Formula; Space group; System; Functional; Computed smallest direct gap [eV]; expt.
HfZr₃S₈ (hafnium zirconium sulfide); I4̄2m, no. 121; at 1.5 GPa; DFT-PBEsol; 0.917; -
Ga2Al2SiO8; Cm; +1.5% biaxial strain in the (001) plane, other dimensions held; DFT (LDA); 3.077; -
InGaN2; P3m1; -; DFT-PBEsol; 0.332; In0.5Ga0.5N (alloy, wurtzite, P63mc): band gap = 1.75 eV (film, 295 K, optical absorption)
SnO (tin monoxide); -; atomically thin sheet, -1.5% uniaxial strain along a shortest lattice vector; DFT (r2SCAN); 3.652; -